{"compound": "TaWMoAs3", "space_group": "P3m1", "system": "on the lattice of TaWMoP3", "method": "DFT (PBEsol)", "resistivity ρ at 300 K [uOhm cm]": 16.1}
{"compound": "half-Heusler LuPtSb", "method": "DFT-LDA", "remark": "doubtful: so small a gap may close between the k-points", "calculated energy band gap [eV]": 0.09}
{"compound": "zinc-blende CdTe", "system": "1 GPa", "method": "PBE+D3", "hole effective mass m_h* harmonically averaged over directions [m_0]": 0.161, "observed": "CdTe (zincblende, F-43m) at ambient pressure: hole mass 0.66 m_e (77 K)"}
{"compound": "Na4IF3", "space_group": "#221", "method": "DFT (PBEsol)", "polycrystalline transverse sound velocity [km/s]": 2.329, "θ_D^el [K]": 284.8}
{"compound": "Ge2SiC", "space_group": "#115", "method": "PBE+D3", "average volume per atom [Å3/atom]": 16.8}
{"compound": "NaH", "space_group": "#225", "method": "HSE06@PBE", "calculated energy band gap [eV]": 4.88}
{"compound": "PbFI", "space_group": "P4/nmm", "method": "DFT (PBEsol)", "volumetric mass density [g/cm^3]": 7.467, "average nearest-neighbor distance [Å]": 2.803, "lattice parameter a [Å]": 4.160, "unit-cell parameter c [Å]": 9.078, "average Pb-site bond length (4 nearest neighbors) [Å]": 2.538, "observed": "a = 4.237, c = 8.8 Å (293 K, diffraction)"}
{"compound": "TiMoN2", "space_group": "#44", "system": "(001)-plane biaxial strain: -2.4%", "method": "DFT (PBE)", "calculated energy band gap [eV]": 0.00}
{"compound": "rock-salt CaS", "system": "2 GPa", "method": "HSE06 hybrid DFT", "calculated direct band gap [eV]": 4.423, "observed": "CaS (Fm-3m) at ambient pressure: smallest direct gap 5.3 eV"}
{"compound": "galena (PbS)", "method": "DFT (PBEsol)", "compression modulus [GPa]": 60, "observed": "bulk modulus 62 GPa (298 K, adiabatic)"}
{"compound": "SnGeSi4", "space_group": "#119", "system": "(001)-plane biaxial strain: +1.5%", "method": "PET-OMAD-S (machine-learned potential)", "mean κ_lat (T = 300 K) [W/(m K)]": 27.98, "lattice thermal conductivity perpendicular to the c axis at 300 K [W/(m K)]": 32.96, "average κ_L at 300 K (isotopically pure) [W/(m K)]": 30.85}
{"compound": "CaWO4", "space_group": "I41/amd", "method": "DFT (PBEsol)", "volumetric mass density [g/cm^3]": 5.319, "average nearest-neighbor distance [Å]": 1.880, "lattice parameter a [Å]": 7.366, "unit-cell parameter c [Å]": 6.627, "average W-site bond length (4 nearest neighbors) [Å]": 1.788, "observed": "CaWO4 (scheelite, I41/a): density 6.1 g/cm³ (specific gravity)"}
{"compound": "ZB GaAs", "method": "GW (G₀W₀@PBE)", "calculated energy band gap [eV]": 1.34, "observed": "band gap 1.42 eV (zincblende, 300 K, spectroscopic ellipsometry)"}
{"compound": "LaAg", "space_group": "#221", "method": "DFT (PBEsol)", "average volume per atom [Å3/atom]": 26.4, "observed": "volume 26.58 Å³/atom (diffraction)"}
{"compound": "GaAl2P2As", "space_group": "#119", "method": "HSE06@PBE", "calculated energy band gap [eV]": 2.20}
{"compound": "cubic Rb2S", "system": "(001)-plane biaxial strain: -1.6%", "method": "MS2", "electron band mass [m_0]": 0.37}
{"compound": "2H-SnS2", "system": "under biaxial strain of +1% in the (0001) plane, other dimensions fixed", "method": "PBEsol+D3(BJ)", "hole effective mass m_h* harmonically averaged over directions [m_0]": 0.409}
{"compound": "MgGeN2", "space_group": "#122", "method": "PET-OMAD-S+D3(BJ) (machine-learned potential)", "modulus of rigidity (Hill average) [GPa]": 76.14, "polycrystalline Young's modulus (Hill) [GPa]": 196.8, "elastic stiffness constant C11 [GPa]": 249.4, "elastic stiffness constant C12 [GPa]": 102.0, "elastic stiffness constant C13 [GPa]": 139.1, "elastic stiffness constant C33 [GPa]": 171.7}
{"compound": "NaHF2", "space_group": "R-3m", "method": "r2SCAN+D3(BJ)", "calculated direct band gap [eV]": 7.950}
{"compound": "ZnIn2", "space_group": "#225", "system": "lattice fixed to that of AuIn2", "method": "DFT (PBEsol)", "remark": "doubtful", "average Fermi velocity [10⁵ m/s]": 13.73}
{"compound": "α-quartz SiO2", "space_group": "#152", "system": "(0001)-plane biaxial strain: -1.5%", "method": "non-SCC DFTB (tight binding)", "ΔE vs. the undeformed cell [meV atom⁻¹]": 1.339, "mean biaxial stress (tension positive) [GPa]": -1.210}
{"compound": "PbBe2P2", "space_group": "#164", "method": "r2SCAN meta-GGA", "volumetric mass density [g/cm^3]": 5.566, "average nearest-neighbor distance [Å]": 2.394, "lattice parameter a [Å]": 3.741, "unit-cell parameter c [Å]": 7.070, "average Pb-site bond length (6 nearest neighbors) [Å]": 3.018}
{"compound": "ZnO", "space_group": "#216", "method": "PET-OMAD-S (machine-learned potential)", "remark": "without LO-TO splitting", "maximum zone-center phonon frequency (no LO-TO splitting) [cm-1]": 380, "observed": "ZnO (P63mc): highest zone-centre phonon 552 cm⁻¹ (the silent B1 mode, at 10 K, by inelastic neutron scattering, on a single crystal)"}
{"compound": "zinc-blende InP", "space_group": "#216", "system": "-1.5% uniaxial strain parallel to [001]", "method": "GFN1-xTB (tight binding)", "average volume per atom [Å3/atom]": 26.6, "observed": "unstrained InP (F-43m): volume 25.03 Å³/atom (diffraction)"}